Calculated properties

According to GGA-PBEsol, Cr8Al intermetallic (I4/mmm) (ε_[001] = +1%, uniaxial) has a volume of 11.5 A^3/atom. At the PET-MAD-S 1.6 (machine-learned potential) level, Cs2YScSe4 (P-3m1) (+1.2% biaxial strain in the (11-20) plane) shows a volume of 31.4 A^3/atom. According to GGA-PBEsol, CrPt intermetallic (Pmma) has a volume of 13.3 A^3/atom. At the vdW-DF2 level, the lanthanum scandium aluminum oxide La2ScAlO6 (C2/m) shows a volume of 12.9 A^3/atom. At the SOGGA11 level, the lead tin zinc selenide Pb5SnZnSe7 (R3m) (under 1.5 GPa) shows a volume of 25.9 A^3/atom. According to r²SCAN, Ba4TiRu3O12 (R-3m) (at 2.5 GPa) has a volume of 13.3 A^3/atom. At the r²SCAN+D3(BJ) level, C31H16Br2N9 (P-1) (at 1.5 GPa) shows a volume of 10.8 A^3/atom. When C31H16Br2N9 (P-1) at ambient pressure is measured, the volume is 12.22 Å³/atom (293 K, diffraction). At the r²SCAN level, A15 AlMo3 ((111) plane strained biaxially by +0.75%) shows a volume of 15.3 A^3/atom. According to GGA-PBEsol, UAsTe (P4/nmm) has a volume of 23.9 A^3/atom. Experiment gives UAsTe (P4/nmm) a volume of 25.36 Å³/atom (diffraction). According to SevenNet-l3i5 (machine-learned potential), the neodymium nickel silicide NdNi4Si (Cmmm) has a volume of 14.2 A^3/atom. According to mBEEF, A15 PtMo3 (Pm-3n) (under 5 GPa) has a volume of 14.9 A^3/atom. In experiments on PtMo3 (Pm-3n) at ambient pressure, the volume is 15.50 Å³/atom (diffraction). At the r²SCAN+D3(BJ) level, C10H12N2O8S2 (P-1) shows a volume of 10.1 A^3/atom. In experiments on it, the volume is 10.53 Å³/atom (diffraction). According to GGA-PBEsol, ordered GeHgS1.5Te0.5 (Cm) has a volume of 22.4 A^3/atom. At the vdW-DF level, the lithium tin hydride LiSnH (P21/m) shows a volume of 19.3 A^3/atom. According to rev-vdW-DF2, ZnYPTe (R-3m) has a volume of 25.0 A^3/atom. According to GGA-PBEsol, La2OSeF2 (R-3m) has a volume of 17.9 A^3/atom. At the r²SCAN level, Hf8Mo (I4/mmm) shows a volume of 21.5 A^3/atom. At the r²SCAN level, Nb5W4Co intermetallic (P4/mmm) ((100) plane strained biaxially by -3%) (remark: not the ground state; doubtful) shows a volume of 15.8 A^3/atom. According to GGA-PBEsol, the yttrium osmium germanide YOs2Ge2 (I4/mmm) has a volume of 17.5 A^3/atom. According to r²SCAN+D3(BJ), nitronium nitrate (N2O5) (P63/mmc) has a volume of 11.3 A^3/atom. In the lab, it shows a volume of 11.89 Å³/atom (diffraction). At the r²SCAN level, LaCoZn3 intermetallic (Pm-3m) (under 15 GPa) (remark: doubtful) shows a volume of 16.9 A^3/atom. At the r²SCAN level, the magnesium tin sulfide Mg4Sn3S7 (Imm2) (under 2 GPa) shows a volume of 20.3 A^3/atom. At the GGA-PBEsol level, In5AsSb4 (R3m) shows a volume of 33.2 A^3/atom. At the r²SCAN+D3(BJ) level, Pd3Sb2S8 (P-3m1) shows a volume of 25.0 A^3/atom.